DFT results

According to LDA, PuAl3 (space group Pm-3m) (remark: not the ground state) has a net magnetization of 1.34 μB/atom.
At the LAK level, CuF<sub>6</sub>Zr (space group Fm-3m) (at the lattice parameters of ZrAuF<sub>6</sub>) shows a net magnetization of 0.12 μB/atom.
At the PBEsol level, Fe<sub>9</sub>Hf<sub>2</sub>Sc (space group R-3m) (under biaxial strain of +4.5% in the (0001) plane, other dimensions fixed) shows a net magnetization of 1.33 μB/atom.
At the PBEsol level, CrO<sub>8</sub>RbS<sub>2</sub> (space group P-3) (+1.2% shear deformation between [0001] and [1-100]) shows a net magnetization of 0.25 μB/atom. Experiment gives unstrained CrO8RbS2 (P-3) a saturation moment per atom of 0.25 μB (powder, 1.8 K, magnetisation against field).
At the PBEsol level, D03-ordered AlFe<sub>3</sub> (ε<sub>biax</sub> = -2% in the (111) plane) shows a net magnetization of 1.38 μB/atom. In experiments on unstrained AlFe3 (Fm-3m), the saturation moment per atom is 1.3 μB.
At the r2SCAN level, HfMnRhFe (space group P-42m) shows a net magnetization of 1.12 μB/atom.
At the PBEsol level, Co<sub>2</sub>IrPtSi<sub>4</sub> (space group Pmmm) (at the lattice parameters of IrCo<sub>2</sub>NiSi<sub>4</sub>) shows a net magnetization of 0.09 μB/atom.
According to rev-vdW-DF2, Se<sub>8</sub>SnTa<sub>2</sub>V (space group P3m1) (under uniaxial strain of -2% in the [11-20] direction) has a net magnetization of 0.09 μB/atom.